First-principles data

compound & space group & case & theory & result & lab value \\
\hline
SiO$_{2}$ & P6$_{2}$22 & -1.2% uniaxial strain along [0001] & GGA-PBEsol & volume 13.8 Å³ per atom & unstrained SiO2 (P6222): volume 13.23 Å³/atom (diffraction) \\
LaLuMn2Al6 & Fm-3m & - & mBEEF & formation energy -0.16 eV per atom & - \\